First-principles data

crystal & symmetry & case & theory & remark & result & experiment \\
\hline
Sb2Se3 & - & sheet & HSE06@PBE & - & electron affinity 4.22 eV & - \\
C2 Nb1 Ta1 & C2, No. 5 & - & r2SCAN meta-GGA & - & calculated band-gap energy 0.00 eV & - \\
Pb3 Se1 Te2 & P-3m1, No. 164 & (10-10)-oriented surface, film thickness 7.8 Å & DFT-LDA & - & valence band maximum below the vacuum level 4.91 eV & - \\
N1 W1 & P63/mmc, No. 194 & - & DFT (PBE) & - & density of electronic states g(E) within roughly 0.4 eV on either side of the Fermi level 0.407 states/eV per atom & - \\
Ta2O5 & Cmmm & (010) surface, 19.5 Å film & vdW-DF & - & electron affinity 4.61 eV & Ta2O5 (phase not stated): electron affinity = 3.3 eV \\
Bi3 P1 Pt2 & P21, No. 4 & - & PET-OMat-S (machine-learned potential) & - & Hill-averaged shear modulus G_H 25.40 GPa; polycrystalline Young's modulus (Hill) 69.59 GPa; highest Γ-point phonon frequency of the simulation cell 269.2 cm⁻¹; mixing enthalpy with respect to Pa-3 PtP2 and Pa-3 PtBi2 114.2 meV atom⁻¹; Hill-averaged Poisson ratio 0.370; polycrystalline longitudinal sound velocity 3.175 km/s & - \\
Ge2 Ni1 Pt1 & Pmc21, No. 26 & (010)-oriented surface, film thickness 12.1 Å & SevenNet-0 (machine-learned potential) & - & surface energy γ 1.19 J m-2 & - \\
S2 Zr1 & P63/mmc, No. 194 & - & vdW-DF & - & E_f -1.65 eV/atom & S2 Zr1 (P-3m1): formation enthalpy = -135.3 kcal/mol (298 K) \\
S3 Se3 Sn2 Zr1 & - & two-dimensional (2D) nanosheet & DFT (PBE) & - & average electron effective mass 0.54 m₀ & - \\
Ga3 Se1 Te2 & Cm, No. 8 & - & PBE+D3(BJ) & - & volume per atom 28.0 Å^3/atom & - \\
Al1 As2 Ga1 & Cm, No. 8 & (010)-oriented surface, film thickness 9.9 Å & r2SCAN meta-GGA & doubtful: it includes the strain energy of another functional's geometry & surface energy γ 0.71 J m-2 & - \\
Al1 B1 N2 & - & two-dimensional (2D) nanosheet & DFT (PBEsol) & - & mean distance to the closest neighbouring atom 1.535 angstrom; thickness between the outermost atoms 0.000 angstrom; B–neighbour distance averaged over the 3 closest atoms 1.506 angstrom; Al–neighbour distance averaged over the 3 closest atoms 1.764 angstrom & - \\
1T-HfS2 & P-3m1 & sheet, 1 layer & revPBE & - & valence band maximum below the vacuum level 6.32 eV & - \\
Al3 As2 In3 P2 Sb2 & Cm, No. 8 & - & MACE-MPA-0+D3(BJ) (machine-learned potential) & - & Hill-averaged shear modulus G_H 26.46 GPa; polycrystalline Young's modulus (Hill) 70.11 GPa; highest Γ-point phonon frequency of the simulation cell 424.9 cm⁻¹; mixing enthalpy with respect to Cm In3Al3P4As2 and Cm In3Al3Sb4As2 -2.557 meV atom⁻¹; Hill-averaged Poisson ratio 0.325; hardness (Vickers, empirical estimate) 3.995 GPa & - \\
Ga1 Hf2 Sb3 & P-4m2, No. 115 & - & DFT (PBEsol) & - & lattice parameter a 3.880 angstrom; cell parameter along the c axis 8.583 angstrom & a = 3.898, c = 8.627 Å (X-ray powder diffraction) \\
Cd4 O3 S1 & P-43m, No. 215 & - & DFT (PBEsol) & - & E_f -0.87 eV/atom & - \\